formula & symmetry & method & remark & atomic volume [Å³ per atom] & measured \\
\hline
SrNiAl2 & R-3m & MACE-MPA-0 (machine-learned potential) & - & 22.5 & - \\
CuSrBaGe & R3m, rhombohedral & PBEsol & - & 33.7 & - \\
Pt$_5$Mg$_2$P$_2$ & P4/mmm, tetragonal & PBEsol & - & 15.2 & - \\
NbTa2KRb2O9 & P3m1, trigonal & MACE-MPA-0 (machine-learned potential) & - & 13.7 & - \\
thulium disilicate & C2/m, monoclinic & r2SCAN & not the ground state & 12.7 & volume 12.69 Å³/atom (293 K, diffraction) \\
AlGa$_2$MgCa & I$\bar{4}$m2, tetragonal & r2SCAN+rVV10 & - & 20.7 & - \\
Ca$_3$SiS & Imma, orthorhombic & r2SCAN & - & 28.5 & - \\
Ru$_2$YGeSi & I4mm, tetragonal & r2SCAN & - & 17.1 & - \\
Os7Ru2As6 & R3 & PBEsol & - & 15.2 & - \\
double perovskite TaScBa$_2$O$_6$ & - & PBEsol & - & 13.8 & - \\
Mg$_8$Sb$_3$AsN$_2$ & Amm2, orthorhombic & PBEsol & - & 18.6 & - \\
AlCuNiTi & Imm2, orthorhombic & vdW-DF-cx & - & 12.8 & - \\
La2GaAl2Si3 & Pm & r2SCAN & - & 20.8 & - \\
L12 zirconium trialuminide & - & PBEsol & - & 16.8 & ZrAl3 (I4/mmm): volume 17.26 Å³/atom (diffraction) \\
Ni2InSnBi2 & P42/mcm & HSE06 & - & 21.9 & - \\
CrNb$_3$ & Fm$\bar{3}$m, cubic & PBEsol & - & 15.9 & - \\